DFT results

Formula	Space group	System	Functional	Remark	Result	measured
RhPdCuIn	F-43m	Zn substituting for In, 12.5% Zn	r²SCAN	-	DOS within ~0.4 eV of E$_F$ 0.410 states/eV per atom	-
RbLi2F3	I4/mmm	(100) surface, 3.9 Å film	GGA-PBEsol	-	calculated energy gap 5.9 eV	-
(110) ZrSnTe$_4$ surface	Imma	8.4 Å slab	GGA-PBEsol	-	E$_{vac}$ − E$_{VBM}$ 5.2 eV	-
Mg$_2$Cr$_2$Fe$_4$B$_7$C	Fmm2	intermediate pair	SevenNet-l3i5 (machine-learned potential)	-	pair interaction energy (negative = attractive) -0.089 eV	-
zinc silicate phase II	-	Zn-site Zr (ZrZn), sublattice concentration 1/8	r2SCAN+rVV10	-	calculated width of the largest electronic gap close to E$_F$ 1.977 eV; calculated ε(lowest unoccupied) − ε(highest occupied) 1.977 eV	undoped Zn2SiO4 (willemite, R-3): band gap = 5.4 eV
MgRh$_6$Si$_4$	P$\bar{6}$m2	Si-site Sb (SbSi) (9-fold site), sublattice concentration 1/12	r²SCAN	-	DOS within ~0.4 eV of E$_F$ 0.354 states/eV per atom	-
Al$_7$As$_4$Sb$_3$	Cm	-	HSE	-	calculated width of the largest electronic gap close to E$_F$ 1.372 eV; calculated ε(lowest unoccupied) − ε(highest occupied) 1.372 eV	Al7As4Sb3 (alloy, F-43m): band gap = 1.64 eV (film, photocurrent spectrum)
Cu$_2$HgSiSe$_4$	I$\bar{4}$2m	neutral Hg vacancy defect (VHg), 32 atoms per supercell, pure elements as reference	GGA-PBEsol	-	defect formation enthalpy ΔH$_f$ 0.9 eV	-
In$_2$AlAs$_3$	Pm	Al-site Fe (FeAl) (site 1 of 2), sublattice concentration 1/4	HSE	doubtful: it includes the strain energy of another functional's geometry	ΔE$_{sub}$ 1.7 eV	-
ordered CaMg$_{0.5}$Zn$_{1.5}$	R$\bar{3}$m	neutral Ca interstitial (Ca$_{i}$), 24 atoms per supercell, pure elements as reference	GGA-PBEsol	-	defect formation enthalpy ΔH$_f$ 1.8 eV	-
Sc$_6$SnGeS$_4$	C2/m	-	r²SCAN	-	density ρ 4.192 g/cm3; mean nearest-neighbour (NN) spacing 2.643 Å; lattice parameter a 20.10 Å; unit-cell parameter b 3.731 Å; cell length c 6.576 Å; lattice angle β of the conventional cell 108.8 degrees	-
TiS$_2$I$_2$	C2/m	two-dimensional crystal, N = 3 layers	HSE12s	-	CBM depth below vacuum 4.7 eV	-
cesium hexachlorocerate(IV)	Fm$\bar{3}$m	(111) surface, 6.1 Å slab	HISS	-	calculated E$_g$^dir 4.042 eV	-
beta-mercury	I4/mmm	neutral Hg interstitial (Hg$_{i}$), 32-atom host supercell	GGA-PBEsol	doubtful	DOS within ~0.4 eV of E$_F$ 0.244 states/eV per atom	-
Sr$_2$ZnPAs	Cmc2$_1$	-	PET-OMat-S (machine-learned potential)	-	E$_{form}$ -1.0 eV per atom	-
Li$_3$CuCl$_4$	R3m	-	GGA-PBEsol	-	calculated width of the largest electronic gap close to E$_F$ 1.801 eV; calculated ε(lowest unoccupied) − ε(highest occupied) 1.801 eV	-
Ti$_3$AuAl$_2$	P4/mmm	neutral H interstitial (H$_{i}$), 24 atoms per supercell, pure elements as reference	PET-MAD-S 1.6 (machine-learned potential)	-	defect formation enthalpy ΔH$_f$ -0.1 eV	-
(010) Ni$_3$AgSn$_2$Sb surface	Cm	6.2 Å slab	LDA	-	work function φ 4.6 eV	-
chalcopyrite magnesium silicon arsenide	-	Si-site Co (CoSi), sublattice concentration 1/10	PBEsol+DMFT	-	maximum PM-phase persistent d-shell moment 0.920 μB; largest instantaneous d-shell moment m$_{inst}$ 1.657 μB	-
Se$_3$S$_5$	P1	-	HSE06+D3(BJ)	-	effective mass of electrons 0.33 mₑ	-
(110) MoNi$_2$Zn surface	P4/mmm	5.6 Å slab	BEEF-vdW	doubtful: it includes the strain energy of another functional's geometry	surface energy per unit area 2.2 J m-2	-
CuCd$_6$InO$_8$	P$\bar{4}$2m	neutral O vacancy defect (VO) (next to 3 Cd and 1 In), 32-atom host supercell	r²SCAN	-	DOS within ~0.4 eV of E$_F$ 0.195 states/eV per atom; spin polarization around the Fermi energy -50.90 %; net magnetic moment of the simulation cell (spin only) 1.094 μB; largest atomic spin magnetic moment 0.453 μB	-
A15 Nb$_3$Ir	-	Nb-site Na (NaNb), sublattice concentration 1/24	r2SCAN+SOC	doubtful	ΔE$_{sub}$ 3.2 eV	-
Co$_2$AlSi$_2$	P$\bar{3}$m1	Co-site Sn (SnCo), sublattice concentration 1/12	OFR2	doubtful: it includes the strain energy of another functional's geometry	ΔE$_{sub}$ 4.5 eV	-